Calculated properties

As measured, unstrained CoSn2 (I4/mcm) has a volume of 18.42 Å³/atom (diffraction). When CoSn2 (space group I4/mcm) (+2.4% uniaxial strain along [100]) is calculated with PET-OMat-S (machine-learned potential), the average volume per atom is 18.9 Å³ per atom.

When MgIrGa (space group I4mm) (-1% biaxial strain in the (001) plane) is calculated with LDA (VWN), the density of states within about 0.2 eV of the Fermi energy is 0.364 states/eV per atom and the mean Fermi velocity ⟨v_F⟩ is 3.376 10⁵ m/s.

When orthorhombic ordered Fe2As0.5P0.5 (space group Imma) is calculated with HSE06 (remark: not the ground state; doubtful: the cell isn't fully relaxed), the average volume per atom is 13.7 Å³ per atom.

As measured, unstrained PtNi3 (Cu3Au type (L1_2), ordered, Pm-3m) has a saturation moment per atom of 0.38 μB (annealed, ordered; extrapolated to 0 K). When Cu3Au-type PtNi3 (+2% biaxial (110) strain at constant perpendicular cell length) is calculated with PBEsol, the magnetic moment is 0.62 μB per atom.